Computed values

SevenNet-0 (machine-learned potential) run on ordered Hf0.5Ti0.5Ru (Fm-3m), +1.2% biaxial strain in the (001) plane (remark: without LO-TO splitting) finished: highest phonon wavenumber at q = 0 (without LO–TO splitting) = 172 cm⁻¹
r2SCAN run on CuScAl4O8 (R3m) finished: E_form = -2.96 eV per atom
r2SCAN run on CaRuO3 (Cmcm) (remark: doubtful: a missing or small moment may come from starting with too little spin, or none) finished: DOS within ~0.2 eV of EF = 0.558 states/eV per atom
PET-OMAD-S (machine-learned potential) run on Ag2CuSbS4 (I-42m) finished: GH = 16.67 GPa, E_VRH = 46.05 GPa, stiffness matrix element C11 = 73.07 GPa, stiffness matrix element C12 = 55.37 GPa, stiffness matrix element C13 = 60.30 GPa, stiffness matrix element C33 = 88.86 GPa
r2SCAN run on CsRbMg2Cl6 (Fm-3m) finished: E_form = -2.24 eV per atom
LDA run on CaCu2As2 (P-3m1), on the lattice of CaMn2As2 finished: calculated band-gap energy = 0.00 eV
HSE06 run on Fe2NiGa (F-43m) finished: net magnetic moment μ = 1.46 μB/atom [measured: saturation moment per atom = 1.222 μB (inverse Heusler, Hg2CuTi type, SQUID magnetometry)]
PBEsol run on KO (P63/mmc) finished: E_form = -1.05 eV per atom [measured: K2O2 (Cmce): formation enthalpy = -494.1 kJ/mol (298.15 K)]
PET-OMat-S (machine-learned potential) run on CaHfIrAl (F-43m) (remark: without LO-TO splitting) finished: highest phonon wavenumber at q = 0 (without LO–TO splitting) = 301 cm⁻¹
rev-vdW-DF2 run on RbICl (P-1) finished: E_form = -1.54 eV per atom
r2SCAN run on gamma′-Pt3Al, +1.6% biaxial strain in the (110) plane finished: minimum optical phonon frequency ω_min at the Γ point (imaginary modes negative) = 83.78 cm⁻¹
r²SCAN+D3(BJ) run on ordered In0.75Ga0.25Se (R3m), +1.5% biaxial strain in the (0001) plane finished: E(ε) − E(0) = 3.489 meV atom⁻¹, average in-plane stress (σxx + σyy)/2 (tensile > 0) = 1.289 GPa